Computed values

Calculations on Cd3Se2Te [Imm2] with Stillinger-Weber (force field) yield a mean atomic volume of 29.7 A^3/atom.
Calculations on tetragonal strontium carbide [I4/mmm] (+2.4% biaxial strain parallel to (110)) with DFT (PBEsol) yield a mean atomic volume of 19.2 A^3/atom. In experiments on unstrained SrC2 (I4/mmm), the volume is 19.09 Å³/atom (diffraction).